DFT results

trigonal C1 Cr1 Mo1 N1 (space group No. 156) by HSE06 → calculated E_g 0.00 eV
orthorhombic Ag2 Ge1 S1 Te2 (space group No. 36) by LDA (remark: doubtful: it includes the strain energy of another functional's geometry) → formation energy -0.03 eV atom⁻¹
orthorhombic Ba2 Cu2 O3 S1 (space group No. 69) by r2SCAN → density 5.692 g/cm^3, mean nearest-neighbour (NN) spacing 2.239 Å, unit cell dimension a 7.994 Å, cell length b 8.206 Å, cell length c 8.570 Å, O–neighbour distance averaged over the 2 closest atoms 2.063 Å
orthorhombic B2 Fe6 Ge1 (space group No. 71) by r2SCAN → mean density of states in a window of roughly ±0.4 eV centred on E_F 0.609 states/eV per atom, spin polarisation near the Fermi level -35.25 %, largest atomic spin magnetic moment 2.483 μB
orthorhombic ordered NbAs0.125P0.875 (space group No. 38), Se_P (site 4 of 5), sublattice concentration 1/14 by r2SCAN → mean density of states in a window of roughly ±0.4 eV centred on E_F 0.274 states/eV per atom
tetragonal As1 Cu1 Sr1 (space group No. 109), Lu_Sr, sublattice concentration 1/10 by HSE06 → ΔE_sub 0.49 eV
NiS6F2 (space group C2/m) by rVV10 (remark: not the ground state; without LO-TO splitting) → highest-frequency Γ mode without LO–TO splitting 471 1/cm
monoclinic Cd2 Cu1 Ga1 S4 (space group No. 8), Ge_Ga, sublattice concentration 1/4 by r2SCAN (remark: doubtful) → net magnetic moment of the simulation cell (spin only) 0.333 μB, largest atomic spin magnetic moment 0.057 μB
tetragonal Ag1 Pd1 Sc2(110) (space group No. 123), film 7.0 angstroms in thickness by PBEsol → WF 3.53 eV
rhombohedral V2O3, Pb_V, sublattice concentration 1/16 by r2SCAN → unit cell dimension a 5.066 Å, cell length c 13.91 Å, ⟨d_NN⟩ (dopant site, 6-fold coordination) 2.404 Å, change in average atomic volume 3.031 %
cubic Au2 In1 Pr1 (space group No. 225) by PBEsol → volume 21.4 A^3/atom [experiment: volume = 21.95 Å³/atom (diffraction)]
Ag2Al (space group P2/m), Li substituting for Ag (next to 10 Ag and 2 Al), 1 in 16 by r2SCAN+SOC (remark: doubtful: it includes the strain energy of another functional's geometry) → ΔE_sub -0.61 eV
orthorhombic Gd2 O5 Zr1 (space group No. 63) by r2SCAN+SOC → total magnetic moment per atom 1.74 μB per atom
trigonal Cr1 Fe3 Sb4(10-10) (space group No. 164), film 10.2 angstroms in thickness by HSE06 → mean density of states in a window of roughly ±0.2 eV centred on E_F 0.315 states/eV per atom, spin polarisation near the Fermi level 25.68 %, largest atomic spin magnetic moment 3.648 μB
monoclinic Bi1 Cs1 N1 (space group No. 12) by PET-OMat-S (machine-learned potential) (remark: doubtful: it relaxed to a cell whose proportions differ from the given one's by over 8%) → formation energy -0.28 eV atom⁻¹
hexagonal Ba1 Li1 Sb1 (space group No. 194) by PBEsol → calculated widest band gap in the vicinity of the Fermi level 0.572 eV, calculated HOMO-LUMO gap 0.572 eV
211 MAX phase V2AlC, Sb_Al, sublattice concentration 1/8 by rev-vdW-DF2 → mean density of states in a window of roughly ±0.4 eV centred on E_F 0.596 states/eV per atom
tetragonal Sc1 W1(001) (space group No. 129), film 7.5 angstroms in thickness by r2SCAN+SOC → WF 2.95 eV
tetragonal ordered Sr0.75Ca0.25F2 (space group No. 139), F_i⁰, calculated in a cell of 48 atoms by r2SCAN → calculated widest band gap in the vicinity of the Fermi level 7.334 eV, calculated HOMO-LUMO gap 0.324 eV
rhombohedral Bi3 Lu1 O6 (space group No. 148), S_O (4-fold site), sublattice concentration 1/24 by HISS+SOC → calculated widest band gap in the vicinity of the Fermi level 3.239 eV, calculated HOMO-LUMO gap 3.239 eV
A15 V3Pd (space group No. 223) by r2SCAN → formation energy -0.14 eV atom⁻¹
rhombohedral Bi1 Cs6 Sb1 Te6 (space group No. 160) by MACE-MPA-0+D3(BJ) (machine-learned potential) → shear modulus (VRH average) 6.44 GPa, E_VRH 16.10 GPa, C11 16.83 GPa, C12 4.77 GPa, C13 6.67 GPa, C33 30.79 GPa
TaVGe (space group P4/nmm), (100) surface, 3.6 Å film by PET-OMat-S (machine-learned potential) → specific surface energy 2.18 J/m^2
tetragonal Pd7 Ti1 (space group No. 139) by PBEsol → mean density of states in a window of roughly ±0.2 eV centred on E_F 0.891 states/eV per atom, shear modulus (VRH average) 74.70 GPa, E_VRH 199.7 GPa, C11 257.4 GPa, C12 180.8 GPa, C13 171.8 GPa
trigonal Al1 Co2 Si2 (space group No. 164), Sb_Co, sublattice concentration 1/12 by r2SCAN → mean density of states in a window of roughly ±0.4 eV centred on E_F 0.253 states/eV per atom
Na2SnBr4 (space group Cmmm), neutral Br vacancy (4-fold site), 28-atom cell by r2SCAN → net magnetic moment of the simulation cell (spin only) 1 μB, largest atomic spin magnetic moment 0.188 μB
monoclinic Al2 Co2 Ta1 Ti1 (space group No. 6) by PET-OMat-S (machine-learned potential) → volume 14.1 A^3/atom
trigonal Ba2 Sn3 Zn6 (space group No. 157), La_Ba, sublattice concentration 1/6 by optB86b-vdW → mean density of states in a window of roughly ±0.4 eV centred on E_F 0.276 states/eV per atom
ZnBF5 (space group C2/c), Bi substituting for Zn, 1 in 4 by r2SCAN → ΔE_sub 2.17 eV
orthorhombic Pd1 Ta3 (space group No. 65) by PBEsol → formation energy -0.17 eV atom⁻¹
rhombohedral Cd5 Te6 Zn1 (space group No. 146) by MGGAC → calculated widest band gap in the vicinity of the Fermi level 2.163 eV, calculated HOMO-LUMO gap 2.163 eV
tetragonal Ag1 Pt5 Zn4 (space group No. 123), Ag_Pt⁰ (site 2 of 3), 40-atom supercell, elemental reference states by SOGGA (remark: doubtful: it includes the strain energy of another functional's geometry) → energy of formation 0.68 eV